Computed values

Q: What does HSE06 hybrid DFT give for MgAl2Si6O16 in P1?
A: The calculated minimum direct band gap is 6.64 eV and the calculated Eg^SOC is 6.62 eV.

Q: What does r2SCAN meta-GGA give for Cs2HfMo3O12 in C2/c?
A: The K is 21.1 GPa.

Q: What does r2SCAN+U give for AgV₂(PO₄)(P₂O₇) in C2/c, #15?
A: The 300 K effective density of valence-band states NV is 1.5e+20 per cm³, the splitting between the top valence band and the next same-spin band is 0.04 eV and the absolute VBM↑–VBM↓ separation is 1.04 eV.

Q: What does r2SCAN+rVV10 give for Sr₄Bi₂S in I4/mmm, #139?
A: The electron eff. mass (ab plane) is 0.12 m_e and the me* along c is 0.14 m_e.

Q: What does r2SCAN meta-GGA give for EuPdAt₄O₁₂ in C2, #5?
A: The (ρλ)_max (worst transport axis) is 329 ×10⁻¹⁶ Ω m² and the charge-current spin polarization Pj is -39 %.

Task: estimate the r2SCAN meta-GGA result for CaLaNi₈B₂ in P6/mmm, #191.
Answer: EFG tensor eigenvalue Vzz for Ca 4.57 ×10²¹ V/m², EFG asymmetry parameter η at the Ca site 0.00, magnitude of e²qQ/h at the Ca site 4.50 MHz, highest nuclear quadrupole resonance frequency of calcium 0.965 MHz, EFG tensor eigenvalue Vzz for La 8.31 ×10²¹ V/m² and EFG asymmetry parameter η at the La site 0.00

Task: estimate the r2SCAN+U+rVV10 result for KNiScCl6 in P312.
Answer: mean Bader atomic volume of potassium 21.6 Å3, mean Bader atomic volume of nickel 10.2 Å3, mean Bader atomic volume of scandium 9.6 Å3 and mean Bader atomic volume of chlorine 31.5 Å3

Q: What does r2SCAN+rVV10 give for C₂₀H₄₀CoN₄O₁₂ in P-1, #2?
A: The formation enthalpy is -0.5 eV per atom.

Q: What does r2SCAN meta-GGA give for Ca2Pd6Ge in R-3m?
A: The magnitude of e²qQ/h at the Pd site is 137 MHz, the highest nuclear quadrupole resonance frequency of palladium is 41.0 MHz, the EFG tensor eigenvalue Vzz for Ge is -9.37 ×10²¹ V/m², the EFG asymmetry parameter η at the Ge site is 0.00, the magnitude of e²qQ/h at the Ge site is 44.4 MHz and the highest nuclear quadrupole resonance frequency of germanium is 7.40 MHz.

Task: estimate the r2SCAN+U result for La2CoPtO6 in P21/c.
Answer: largest local spin moment inside an integration sphere 2.56 Bohr magnetons and relative energy of the lowest-lying non-altermagnetic spin structure (lowest altermagnet taken as zero) -4.5 meV per magnetic atom
Experimentally, it has an ordered moment of 2.8 μB (monoclinic double perovskite, for Co, 12 K, neutron powder diffraction).

Task: estimate the r2SCAN meta-GGA result for YAs₃O₉ in Cc, #9.
Answer: EFG tensor eigenvalue Vzz for Y 3.07 ×10²¹ V/m² and EFG asymmetry parameter η at the Y site 0.91

Task: estimate the r2SCAN meta-GGA result for CsNaU2O7 in P4/mmm.
Answer: mean Bader atomic volume of cesium 38.3 Å3, mean Bader atomic volume of sodium 9.7 Å3, mean Bader atomic volume of uranium 14.5 Å3 and mean Bader atomic volume of oxygen 17.0 Å3

Q: What does r2SCAN+U give for tavorite-type Li₂FeV(PO₄)₂F₂?
A: The mean Bader atomic volume of lithium is 3.2 Å3, the mean Bader atomic volume of iron is 7.3 Å3, the mean Bader atomic volume of vanadium is 7.8 Å3, the mean Bader atomic volume of phosphorus is 2.8 Å3, the mean Bader atomic volume of oxygen is 15.1 Å3 and the mean Bader atomic volume of fluorine is 13.1 Å3.

Task: estimate the r2SCAN shifted to the HSE06 gap result for Ca₃Cu₂O₅ in Immm, #71.
Answer: RI (long-wavelength limit) 2.23, ε∞ 4.98, refractive index n (λ = 589 nm) 2.40, long-wavelength refractive-index anisotropy 0.667, birefringence (λ = 589 nm) 0.937 and V-number 7.9

Task: estimate the r2SCAN meta-GGA result for Zr₂TiIn₂ in C2/m, #12.
Answer: In 5p PDOS per atom integrated over occupied states 2.4 and EF-referenced center of mass of the occupied In 5p partial DOS -2.49 eV

Q: What does r2SCAN+rVV10 give for K₂CuNbS₄ in Fddd, #70?
A: The E_hull is 7 meV/atom, the cohesion energy is 4.35 eV per atom and the density ρ is 2.95 g/cm³.

Q: What does r2SCAN meta-GGA give for Sc₃RuIn₃Sn₂ in P-62m, #189?
A: The plasma frequency is 2.05 eV, the RMS Fermi velocity is 3.99 ×10⁵ m/s, the ρ0 × λ is 49.4 ×10⁻¹⁶ Ω m², the min. plasma freq. is 1.98 eV, the maximum plasma frequency is 2.08 eV and the ρ × λ (best axis) is 49.1 ×10⁻¹⁶ Ω m².

Task: estimate the r2SCAN meta-GGA result for Mg₃CuSi₂ in Pnma, #62.
Answer: 3d-projected local density of states at the Fermi level per eV per copper atom 0.12 and 3p-projected local density of states at the Fermi level per eV per silicon atom 0.70

Task: estimate the r2SCAN+rVV10 result for K4EuGe2Se6 in C2.
Answer: nearest-neighbour Ge–Se distance 2.38 Å, nearest-neighbour Eu–Se distance 3.10 Å and nearest-neighbour K–Se distance 3.17 Å

Q: What does r2SCAN meta-GGA give for Y3Ga4Ge2 in C2/m?
A: The V/N is 21 Å3/atom.

Task: estimate the r2SCAN+rVV10 result for TlHgUCl₆ in P-31c, #163.
Answer: nearest-neighbour U–Cl distance 2.54 Å, nearest-neighbour Tl–Cl distance 3.24 Å and nearest-neighbour Hg–Cl distance 3.31 Å

Q: What does r2SCAN+rVV10 give for perovskite BaUS₃?
A: The mean Bader atomic volume of barium is 27.4 Å3, the mean Bader atomic volume of uranium is 19.4 Å3 and the mean Bader atomic volume of sulfur is 31.2 Å3.

Task: estimate the r2SCAN meta-GGA result for Zn in C2/m, #12.
Answer: shear elastic modulus 39.9 GPa, modulus of elasticity 102 GPa, Poisson's ratio (μ) 0.28, density ρ 7.52 g/cm³, K 69.7 GPa and AU 2.2
Experimentally, Zn (P63/mmc) has a Young's modulus of 100 GPa (298 K), a Poisson's ratio of 0.249 (isotropic), a density of 7.15 g/cm³ (293 K) and a bulk modulus of 60 GPa. Experimentally, Zn (hcp, P63/mmc) has a shear modulus of 41.9 GPa (polycrystal, 293 K).

Q: What does r2SCAN meta-GGA give for Hf₂Pd₃Au₃ in R32, #155?
A: The mean Bader atomic volume of hafnium is 12.8 Å3, the mean Bader atomic volume of palladium is 17.5 Å3 and the mean Bader atomic volume of gold is 19.8 Å3.